Calculations on GaAg₂EuGe (I4mm) with DFT (r2SCAN) (remark: without LO-TO splitting) yield a maximum zone-center phonon frequency (no LO-TO splitting) of 228 cm-1.
As measured, Mn2P (P-62m) has a volume of 12.26 Å³/atom (diffraction). With SevenNet-l3i5 (machine-learned potential), we obtain for dimanganese phosphide (Mn₂P) (P4/nmm) (remark: not the ground state) a cell volume per atom of 11 Å³ per atom.
Calculations on antiperovskite ZnMn₃N (Pm3̄m) with hybrid DFT (HSE06) yield a net spin moment of 2.3 μB/atom.
With DFT-PBEsol, we obtain for KScTe₂ (R3m) (remark: doubtful) an εs of 15.